{"formula": "V2AlB6", "sg": "C2/m", "xc": "PBE", "volumetric mass density [g/cm3]": 4.45, "energy relative to competing phases [meV per atom]": 34, "cohesive energy [eV per atom]": 6.22, "N(E_F) [per eV per atom]": 0.36}
{"formula": "TaBO4", "sg": "I41/a", "xc": "r2SCAN", "shear modulus G [GPa]": 159, "Young's modulus [GPa]": 409}
{"formula": "W2Re5B4", "sg": "R-3m", "xc": "PBE", "volumetric mass density [g/cm3]": 16.66, "energy relative to competing phases [meV per atom]": 181, "cohesive energy [eV per atom]": 7.46, "N(E_F) [per eV per atom]": 0.47}
{"formula": "antiperovskite Ca3BiN", "sg": "Pm-3m", "xc": "r2SCAN", "cell volume per atom [Å³ per atom]": 23.3, "measured": "volume 23.36 Å³/atom (diffraction)"}
{"formula": "B8Se12S3I6", "sg": "P21/m", "xc": "r2SCAN+rVV10", "volumetric mass density [g/cm3]": 3.77, "energy relative to competing phases [meV per atom]": 46, "cohesive energy [eV per atom]": 3.62}
{"formula": "CsAuO", "sg": "I4/mmm", "xc": "DD-r2SCANH with spin-orbit coupling", "offset of the lowest direct gap above the band gap computed with DD-r²SCANH [eV]": 0.00}
{"formula": "GdHS", "sg": "P-6m2", "xc": "r2SCAN", "net magnetization [Bohr magnetons per atom]": 0.00}
{"formula": "RbV2OSe2", "sg": "P4/mmm", "xc": "HSE06", "theoretical band gap [eV]": 0.00}
{"formula": "Mg2Zr6Pt", "sg": "I4/mmm", "xc": "PBE", "cell volume per atom [Å³ per atom]": 22.1}
{"formula": "Ti5GeTe2", "sg": "I4/mcm", "xc": "r2SCAN", "site magnetic moment (max.) [μ_B]": 0.19, "magnetization [T]": 0.08, "absolute value of the spin polarization at E_F [%]": 12, "energy gain of the FM state over the most stable alternative spin configuration [meV per magnetic atom]": 3}
{"formula": "EuSiF6", "sg": "R-3m", "xc": "HSE06", "E_g (HSE06) [eV]": 4.66}
{"formula": "TiAsTe", "sg": "Immm", "xc": "PBE", "formation energy from the elements [eV per atom]": -0.69}
{"formula": "Li4Ag2F11", "sg": "P-1", "xc": "r2SCAN", "formation energy from the elements [eV per atom]": -2.01}
{"formula": "Na2Sb3F11", "sg": "C2/m", "xc": "r2SCAN+rVV10", "volumetric mass density [g/cm3]": 3.88, "energy relative to competing phases [meV per atom]": 104, "cohesive energy [eV per atom]": 3.84}
{"formula": "Y2O2S", "sg": "Amm2", "xc": "r2SCAN", "formation energy from the elements [eV per atom]": -3.42}
{"formula": "Os2SbAsTe2", "sg": "P21", "xc": "r2SCAN", "compression modulus [GPa]": 137}
{"formula": "SrV8O20", "sg": "P2", "xc": "HSE06", "cell volume per atom [Å³ per atom]": 15.0}
{"formula": "Ni3Se2", "sg": "Ia-3d", "xc": "r2SCAN", "theoretical band gap [eV]": 0.00}
{"formula": "ThPb", "sg": "P63/mmc", "xc": "r2SCAN", "cell volume per atom [Å³ per atom]": 35.3, "measured": "ThPb (I41/amd): volume 29.15 Å³/atom (diffraction)"}
{"formula": "RaPtF6", "sg": "R-3m", "xc": "HSE06", "theoretical lowest direct bandgap [eV]": 4.87}
{"formula": "NiCr2O6", "sg": "P42/mnm", "xc": "r2SCAN+U", "site magnetic moment (max.) [μ_B]": 1.53, "magnetization [T]": 0.55, "absolute value of the spin polarization at E_F [%]": 100, "energy gain of the FM state over the most stable alternative spin configuration [meV per magnetic atom]": 55}
{"formula": "Sc3AlO6", "sg": "R-3", "xc": "r2SCAN", "theoretical band gap [eV]": 4.98}
{"formula": "Ba2SrY4O9", "sg": "R3c", "xc": "r2SCAN", "net magnetization [Bohr magnetons per atom]": 0.00}
{"formula": "Na2CdO2", "sg": "Iba2", "xc": "HSE06", "theoretical band gap [eV]": 2.29}
{"formula": "elpasolite Cs2NaNpCl6", "xc": "r2SCAN+rVV10", "formation energy from the elements [eV per atom]": -2.40, "measured": "formation enthalpy -2217.2 kJ/mol (298.15 K)"}
{"formula": "LiMnCo2", "sg": "Fm-3m", "xc": "r2SCAN", "cell volume per atom [Å³ per atom]": 11.2}
{"formula": "SrCuF4", "sg": "I4/mcm", "xc": "r2SCAN", "volumetric mass density [g/cm3]": 4.45, "energy relative to competing phases [meV per atom]": -11, "cohesive energy [eV per atom]": 4.59}
{"formula": "MoSi2-type OsAl2", "xc": "HSE06", "theoretical band gap [eV]": 0.99}
{"formula": "CsNi2Se2", "sg": "Cmmm", "xc": "r2SCAN", "formation energy from the elements [eV per atom]": -0.63}
{"formula": "NaCa7", "sg": "Fm-3m", "xc": "r2SCAN", "cell volume per atom [Å³ per atom]": 42.7}
{"formula": "LiTlSe2", "sg": "I-42d", "xc": "r2SCAN+rVV10", "formation energy from the elements [eV per atom]": -0.72}
{"formula": "SiHI2F", "sg": "P21/m", "xc": "r2SCAN+D4", "formation energy from the elements [eV per atom]": -1.03}